Simulation summary

G₀W₀@r2SCAN run on zincblende boron monophosphide, start: r²SCAN finished: minimum direct G0W0 band gap (r2SCAN starting point) = 4.52 eV, G₀W₀/r²SCAN gap difference E_g(direct) − E_g(fundamental) = 2.37 eV; vs lab value: BP (F-43m): smallest direct gap = 4.25 eV (film, photo- and electroreflectance)
G₀W₀@r2SCAN run on ErSiO (space group R-3m), start: r²SCAN (remark: 4f levels left out) finished: minimum direct G0W0 band gap (r2SCAN starting point) = 1.75 eV, G₀W₀/r²SCAN gap difference E_g(direct) − E_g(fundamental) = 0.34 eV
G₀W₀@r2SCAN run on Na4TiO4 (space group P-1), start: r²SCAN finished: minimum direct G0W0 band gap (r2SCAN starting point) = 6.07 eV, G₀W₀/r²SCAN gap difference E_g(direct) − E_g(fundamental) = 0.06 eV